Simulation summary

LDA gives α-elemental tin a Poisson's ratio (Hill average) of 0.279, a Vickers hardness (empirical estimate) of 3.554 GPa, a longitudinal speed of sound in a polycrystal of 3.637 km/s, a transverse speed of sound in a polycrystal of 2.013 km/s and an elastic Debye temperature of 206.2 K. Experimentally, it has a Debye temperature of 210 K (gray). Experimentally, Sn (I41/amd) has a Vickers hardness of 0.049 GPa (typical value), a longitudinal speed of sound of 3400 m/s (298 K, approximate typical value) and a transverse speed of sound of 1.67 km/s (polycrystal, 295 K). Experimentally, Sn (beta (white tin), I41/amd) has a Poisson's ratio of 0.33.
GGA-PBE predicts that Heusler AlRu2Ta [Fm-3m] has a Poisson's ratio (Hill average) of 0.263, a longitudinal speed of sound in a polycrystal of 6.066 km/s, a transverse speed of sound in a polycrystal of 3.440 km/s and an elastic Debye temperature of 464.9 K.
LDA predicts that rock salt titanium(IV) carbide [Fm-3m] has a Poisson's ratio (Hill average) of 0.218, a longitudinal speed of sound in a polycrystal of 10.35 km/s, a transverse speed of sound in a polycrystal of 6.216 km/s and an elastic Debye temperature of 960.1 K. In the lab, it shows a Poisson's ratio of 0.189, a longitudinal speed of sound of 10.03 km/s (298 K), a transverse speed of sound of 6.1 km/s (ceramic, 96% dense, pulse-echo ultrasonic) and a Debye temperature of 940 K (from elastic constants, per gram-atom of alloy).
GGA-PBEsol predicts that zinc blende gallium monoarsenide [F-43m] has a Poisson's ratio (Hill average) of 0.242, a Vickers hardness (empirical estimate) of 6.520 GPa, a longitudinal speed of sound in a polycrystal of 4.898 km/s, a transverse speed of sound in a polycrystal of 2.857 km/s and an elastic Debye temperature of 333.2 K. In the lab, it shows a Poisson's ratio of 0.24, a Knoop hardness of 750 kgf/mm² (50 g load), a longitudinal speed of sound of 5.15 km/s (acoustic velocity for backward Brillouin scattering), a transverse speed of sound of 3.35 km/s (300 K) and a Debye temperature of 360 K (300 K).
PBE+D3(BJ) gives cubic caesium hydride (CsH) [Pm-3m] a Poisson's ratio (Hill average) of 0.206, a longitudinal speed of sound in a polycrystal of 2.572 km/s, a transverse speed of sound in a polycrystal of 1.566 km/s and an elastic Debye temperature of 171.2 K.
GGA-PBE gives cubic gallium monophosphide a Poisson's ratio (Hill average) of 0.221, a Vickers hardness (empirical estimate) of 7.743 GPa, a longitudinal speed of sound in a polycrystal of 5.969 km/s, a transverse speed of sound in a polycrystal of 3.574 km/s and an elastic Debye temperature of 427.9 K. In the lab, it shows a Poisson's ratio of 0.31 (single crystal), a Knoop hardness of 8.24 GPa, a longitudinal speed of sound of 6.33 km/s, a transverse speed of sound of 3.75 km/s and a Debye temperature of 444 K (from elastic constants).
AM05 predicts that zinc-blende BP [F-43m] has a Poisson's ratio (Hill average) of 0.136, a Vickers hardness (empirical estimate) of 23.86 GPa, a longitudinal speed of sound in a polycrystal of 11.29 km/s, a transverse speed of sound in a polycrystal of 7.325 km/s and an elastic Debye temperature of 1051 K. When BP (F-43m) is measured, the Poisson's ratio is 0.19, the Knoop hardness is 3200 kgf/mm² (100 g load) and the Debye temperature is 985 K.
GGA-PBEsol gives ZrSiO4 [F-43m] a Poisson's ratio (Hill average) of 0.411, a longitudinal speed of sound in a polycrystal of 7.887 km/s, a transverse speed of sound in a polycrystal of 3.062 km/s and an elastic Debye temperature of 361.3 K. In experiments on ZrSiO4 (phase not stated), the Poisson's ratio is 0.25 (298 K). In experiments on ZrSiO4 (zircon (metamict)), the transverse speed of sound is 4.086 km/s (298 K, metamict, radiation-damaged; Hill average, ultrasonic pulse). In experiments on ZrSiO4 (zircon, metamict), the longitudinal speed of sound is 8.308 km/s (single crystal, 298 K, metamict (radiation-damaged), Hill average from single-crystal elastic constants, ultrasonic pulse) and the Debye temperature is 607.5 K (single crystal, 298 K, from elastic constants, metamict (radiation-damaged), another sample, Hill average, ultrasonic pulse).
GGA-PBE gives cubic platinum dialuminide (PtAl2) [Fm-3m] (lattice parameters set to PtIn2 values) (remark: doubtful) a Poisson's ratio (Hill average) of 0.146.
GGA-PBE gives cubic In3Lu [Pm-3m] a Poisson's ratio (Hill average) of 0.316, a longitudinal speed of sound in a polycrystal of 3.080 km/s, a transverse speed of sound in a polycrystal of 1.597 km/s and an elastic Debye temperature of 182.6 K. Experiment gives it a Debye temperature of 151 K (single crystal, Grüneisen-Bloch fit to resistivity).
r²SCAN gives MgS [F-43m] a Poisson's ratio (Hill average) of 0.343, a longitudinal speed of sound in a polycrystal of 6.543 km/s, a transverse speed of sound in a polycrystal of 3.201 km/s and an elastic Debye temperature of 378.0 K.
GGA-PBE gives half-Heusler BiPtLu a Poisson's ratio (Hill average) of 0.309, a longitudinal speed of sound in a polycrystal of 3.358 km/s, a transverse speed of sound in a polycrystal of 1.766 km/s and an elastic Debye temperature of 201.5 K. When it is measured, the Debye temperature is 190 K (cubic half-Heusler, calorimetric, specific heat).